DFT results

When ScNbNi₂ (space group Pm, monoclinic) (uniaxially strained by -2.4% along [100]) is calculated with PET-OMat-S (machine-learned potential), the atomic volume is 15.3 Å3/atom. Experimentally, TiFe2 (P63/mmc) has a volume of 12.89 Å³/atom (diffraction). When C14 Laves phase TiFe₂ (space group P6₃/mmc, hexagonal) is calculated with PET-OMat-S (machine-learned potential), the atomic volume is 12.7 Å3/atom. As measured, CaFCl (P4/nmm) has a volume of 17.23 Å³/atom (diffraction). When rorisite (CaFCl) is calculated with PET-OMat-S (machine-learned potential), the atomic volume is 17.7 Å3/atom. We ran SevenNet-0+D3(BJ) (machine-learned potential) on Al2AsP (space group R3m) (+0.5% biaxial strain in the (11-20) plane) and found that its atomic volume is 21.5 Å3/atom. We ran GGA-PBEsol on L12 LuAl3 (space group Pm-3m) and found that its atomic volume is 18.1 Å3/atom. When Pb₂HfSnO₆ (space group Pmm2, orthorhombic) (+2% equibiaxial strain in (010)) is calculated with r²SCAN, the atomic volume is 14.3 Å3/atom. When Li₂BiSbO₄ (space group Pmma, orthorhombic) is calculated with GGA-PBE, the atomic volume is 13.7 Å3/atom. In experiments on PbS (Fm-3m) at ambient pressure, the volume is 25.91 Å³/atom (150 K, diffraction). When galena (PbS) (space group Fm-3m) (at 2 GPa) is calculated with GGA-PBEsol, the atomic volume is 24.9 Å3/atom. In the lab, In2Si2O7 (C2/m) at ambient pressure shows a volume of 11.89 Å³/atom (300 K, diffraction). We ran GGA-PBEsol on indium disilicate (space group Fd-3m, cubic) (under 6 GPa) and found that its atomic volume is 9.4 Å3/atom. We ran PET-OMat-S (machine-learned potential) on TiTaRuCu (space group P4mm) and found that its atomic volume is 15.0 Å3/atom. We ran rev-vdW-DF2 on SnCd₇S₂Se₆ (space group P4mm, tetragonal) and found that its atomic volume is 22.9 Å3/atom. Measurements on LaTaO4 (Cmc21) find a volume of 13.63 Å³/atom (diffraction). We ran SevenNet-0 (machine-learned potential) on LaTaO4 (space group Cmmm) and found that its atomic volume is 15.1 Å3/atom. When Cd2Zn3Se3Te2 (space group R3m) is calculated with GGA-PBEsol, the atomic volume is 26.9 Å3/atom. When B₂NP (space group P-6m2, hexagonal) is calculated with GFN1-xTB (tight binding) (remark: doubtful: it relaxed to a cell whose proportions differ from the given one's by over 8%), the atomic volume is 11.7 Å3/atom. When ordered In₀.₅Ga₁.₅O₃ (space group Cm, monoclinic) is calculated with CHGNet 0.3.0 (machine-learned potential), the atomic volume is 12.3 Å3/atom. When MgV2O4 (Fd-3m) is measured, the volume is 10.66 Å³/atom (diffraction). We ran GGA-PBE on MgV₂O₄ (space group Cmcm, orthorhombic) and found that its atomic volume is 9.6 Å3/atom.